DFT results

HfSn3S2Se6 [P3m1] (+1.6% biaxial strain in the (0001) plane) was studied in PBE+D3(BJ), where its lattice constant a equals 3.831 Å, its c equals 23.64 Å, its mass per unit volume equals 5.929 g/cm3, its mean NN distance equals 2.684 Å, its minimum distance from Sn to its nearest neighbors equals 2.634 Å and its d_max from Sn to its first coordination shell equals 2.729 Å.
Within PBE, CoPt [P-6m2] (keeping the CoCu lattice) is found to have a theoretical E_gap of 0.00 eV. As measured, unstrained CoPt (phase not stated) has a band gap of 0 eV (metallic, no gap).
Within PBEsol, PbWSe₄ [I4₁/a] (remark: doubtful: the gap is so narrow that the bands may be inverted) is found to have an electron effective mass of 1.20 mₑ.
Within MACE-MPA-0 (machine-learned potential), AlGaPSb [Pm] is found to have a lowest Γ-point phonon frequency excluding acoustic modes (imaginary reported as negative) of 58.18 cm⁻¹.
Ni₄GeSi₃ [R3] ((0001) in-plane biaxial strain of -1%) was studied in PBEsol, where its N(E) within ~0.2 eV of EF equals 0.342 states/eV per atom, its E_strain equals 1.938 meV atom⁻¹ and its average in-plane stress (tensile positive) equals -2.710 GPa.
Within LDA, Lu₂GaYO₆ [P-6m2] is found to have a theoretical E_gap of 2.97 eV.
Within PBE, SnSb [P4/mmm] is found to have a mass per unit volume of 6.721 g/cm3, a mean NN distance of 3.077 Å, a lattice constant a of 4.387 Å, a c of 9.263 Å and a minimum pair distance r_min around Sn sites of 3.071 Å. Measurements on SnSb (phase not stated) find a density of 6.94 g/cm³.
Within SevenNet-0+D3(BJ) (machine-learned potential), AgGaS2 [R3m] is found to have a volume of 18.7 A^3/atom. Measurements on AgGaS2 (I-42d) find a volume of 21.30 Å³/atom (diffraction).
Within r2SCAN+D3(BJ), SnMoS₄ [P-6m2] is found to have a mass per unit volume of 4.729 g/cm3, a mean NN distance of 2.497 Å, a lattice constant a of 3.375 Å, a c of 12.21 Å and a mean distance d_avg of the 6 nearest atoms from the Sn site of 2.538 Å.
Hf2GeSiTe2 [P-4m2] (+2% biaxial strain in the (001) plane) was studied in PBE (remark: doubtful), where its N(E) within ~0.2 eV of EF equals 0.208 states/eV per atom.
B₅AlN₆ [R3] (under uniaxial strain of -1% in the [0001] direction) was studied in GLLB-SC, where its theoretical lowest direct band-gap energy E_dir equals 8.385 eV.
K3MnCu2F9 [P4/mmm] was studied in PBE+U, where its net spin moment equals 0.20 μB per atom.
Within Stillinger-Weber (force field), CdHgS2 [P3m1] (+1% uniaxial strain along [0001]) is found to have an E_strain of 0.735 meV atom⁻¹ and a σ (uniaxial, tension positive) of 0.946 GPa.
Within PBEsol, ZrTiO₄ [Pmma] ((001) in-plane biaxial strain of -4.5%) is found to have a d_max from Zr to its first coordination shell of 2.239 Å and a (001) out-of-plane strain of 6.694 %.
ScIrSi₃ [I4mm] was studied in RPBE, where its formation energy per atom equals -0.59 eV atom⁻¹.
Within MS2, SnGe₄STe₄ [R3m] (remark: doubtful) is found to have a direction-averaged hole mass mh (harmonic mean) of 0.179 mₑ.
TaMo [Cmmm] ((100) in-plane biaxial strain of +0.75%) was studied in EAM (force field) (remark: without LO-TO splitting), where its ω_max(Γ) equals 220 cm⁻¹.
Within HSE06@PBE, Rb5AgTe3 [P-62m] (at 1 GPa) is found to have a theoretical lowest direct band-gap energy E_dir of 1.847 eV.
Within PBEsol, LiCl [P6₃mc] is found to have a lattice constant a of 3.882 Å, a c of 6.167 Å, a mass per unit volume of 1.749 g/cm3, a mean NN distance of 2.355 Å, a minimum distance from Cl to its nearest neighbors of 2.355 Å and a d_max from Cl to its first coordination shell of 2.361 Å. In experiments on LiCl (Fm-3m), the density is 2.068 g/cm³ (single crystal, 295 K). In experiments on LiCl (P63mc), a = 3.852, c = 6.118 Å (film, 223 K, powder X-ray diffraction).
Within PBEsol, CuAu-ordered Ga₂SbAs ((100) in-plane biaxial strain of -0.8%) is found to have an E_strain of 1.308 meV atom⁻¹ and an average in-plane stress (tensile positive) of -0.991 GPa.
Within LDA, Li₂SiO₃ [Cmc2₁] is found to have a d_max from Li to its first coordination shell of 2.098 Å.
GaAlAs₂ [Cm] was studied in r2SCAN, where its volume equals 22.8 A^3/atom.
Within HSE06@PBE, YNbO4 [P21] (-3% biaxial strain in the (001) plane) is found to have a theoretical E_gap of 4.71 eV. Measurements on unstrained YNbO4 (monoclinic fergusonite, C2/c) find a band gap of 4.56 eV (powder, 300 K, diffuse reflectance).
GeSiN₂O [P2₁] ((100) in-plane biaxial strain of +1.5%) was studied in PBE, where its volume equals 13.5 A^3/atom.
WMoS₄ [P-6m2] (uniaxial ε_[11-20] = +2.4%, ε⊥ = 0) was studied in PBE+D3(BJ) (remark: without LO-TO splitting), where its ω_max(Γ) equals 461 cm⁻¹.
Within MS2, CsCl-type CoSi is found to have a net spin moment of 0.46 μB per atom.
orthorhombic GeTe was studied in LDA, where its theoretical E_gap equals 0.45 eV. As measured, GeTe (distorted rock salt, R3m) has a band gap of 0.6 eV.
Within PET-OMat-S (machine-learned potential), CoNi2Ge6 [I4/mmm] is found to have a G_Hill of 31.44 GPa, an E_VRH of 86.69 GPa, a single-crystal elastic constant C11 of 158.7 GPa, a single-crystal elastic constant C12 of 107.3 GPa, a single-crystal elastic constant C13 of 92.99 GPa and a single-crystal elastic constant C33 of 169.6 GPa.
Within r2SCAN, ScNbSe₂Te₂ [P-6m2] (keeping the YNbSe₂Te₂ lattice) is found to have a N(E) within ~0.2 eV of EF of 0.967 states/eV per atom.
Ba₂SrTi₃O₉ [P3m1] (+1.5% (001) biaxial strain, out-of-plane dimension fixed) was studied in PBE (remark: doubtful: the cells may differ in a second way, such as a distortion that only some of them made, so their differences needn't come from the stated change), where its E_strain equals 3.949 meV atom⁻¹ and its average in-plane stress (tensile positive) equals 3.560 GPa.
Within PBE, NaP₂BiSe₆ [P2₁] ((001) in-plane biaxial strain of -0.5%) is found to have a lattice constant a of 7.013 Å, a b of 7.565 Å, a c of 10.08 Å, a mass per unit volume of 4.772 g/cm3, a mean NN distance of 2.360 Å and a minimum distance from Bi to its nearest neighbors of 2.878 Å.
Within PBEsol, Ag₅As [R32] ((0001) in-plane biaxial strain of +0.8%) is found to have a N(EF) of 0.228 states/eV per atom, an E_strain of 0.857 meV atom⁻¹ and an average in-plane stress (tensile positive) of 1.081 GPa.